| formula | space group | system | theory | remark | electron effective mass m* [m_e] | lab value |
|---|---|---|---|---|---|---|
| Ca4H6BrCl | C2/m | - | MS0 | doubtful | 0.71 | - |
| MgSiO3 | P21/c | +3% biaxial strain in the (100) plane, other dimensions held | optB86b-vdW | - | 0.44 | - |
| Ba2 O2 S2 Sn1 | P21/m, no. 11 | - | r²SCAN | - | 0.52 | - |
| C4H8N12S6 | P21/c | - | rVV10 | - | 2.59 | - |
| Cs2NaScCl6 double perovskite | - | +1% biaxial strain in the (001) plane | r²SCAN | doubtful: the result may have an error that comes from the set-up or the analysis | 3.23 | - |
| Ge1 Li2 S4 Sn1 | Cm, no. 8 | - | SCAN+rVV10 | - | 0.49 | - |
| SnCdTe2 | R3m | - | r²SCAN | - | 0.46 | - |
| C17H15PO4 | P1 | - | LDA | doubtful | 3.49 | - |
| P4 Pd1 Si3 | I-42m, no. 121 | - | PBEsol | doubtful: the gap is so narrow that the bands may be inverted | 0.43 | - |
| Pt1 Se8 Sn2 Ti1 | P2/m, no. 10 | - | r²SCAN+rVV10 | doubtful: the gap is so narrow that the bands may be inverted | 0.78 | - |
| K3Na2AuO2Te | P-4m2 | - | HLE17 | - | 0.66 | - |
| Be1 Mg3 Se2 Te2 | Pmm2, no. 25 | - | TASK | - | 0.51 | - |
| La1 Na1 O6 Zr2 | R3, no. 146 | on the lattice of NaLaTi2O6 | r²SCAN | - | 1.71 | - |
| Al7 As6 Ga1 P2 | Pm, no. 6 | - | HLE17 | - | 0.19 | - |
| γ-Si3N4 | - | - | HSE06 | - | 0.37 | Si3N4 (amorphous): electron mass 0.5 m_e (film, approximate value) |
| marcasite FeS2 | Pnnm, no. 58 | +2.4% uniaxial strain along [010], other dimensions held | optB88-vdW | - | 1.45 | - |
| C10H8N2 | P21/c, no. 14 | at 4.5 GPa | BEEF-vdW | - | 4.08 | - |
| bismuthinite (Bi2S3) | Pnma | - | rev-vdW-DF2 | - | 0.51 | electron mass 0.76 m_e (polycrystal, 3.4e+19 carriers per cm³, 295 K) |
| Ga1 K1 Pb1 S4 | I-4, no. 82 | - | vdW-DF-cx | - | 0.73 | - |
| Al2 In1 N4 Sc1 | I-4m2, no. 119 | on the lattice of YScAl2N4 | optB86b-vdW | - | 0.19 | - |
| N | P63/mmc, no. 194 | - | PBEsol+D3 | - | 1.78 | - |
| Cs2 F6 Sn1 | Fm-3m, no. 225 | - | r²SCAN | - | 0.71 | - |
| C6H7FO3 | P1, no. 1 | at 4 GPa | mBEEF | - | 1.89 | - |
| C3H6O | P21/c, no. 14 | at 3 GPa | r²SCAN+rVV10 | - | 2.67 | - |